DyRu3B2 (P6/mmm): theory against experiment

Lattice constant c
- calculated, PBEsol: 2.981 Å
- measured: 3.016 Å (hexagonal CeCo3B2 type)

Volume
- calculated, r²SCAN: 13.02 Å³/atom
- calculated, PBE: 13.21 Å³/atom
- measured: 13.08 Å³/atom (diffraction)

Lattice constant a
- calculated, PBEsol: 5.446 Å
- measured: 5.474 Å (hexagonal CeCo3B2 type)
- measured: 5.485 Å (diffraction)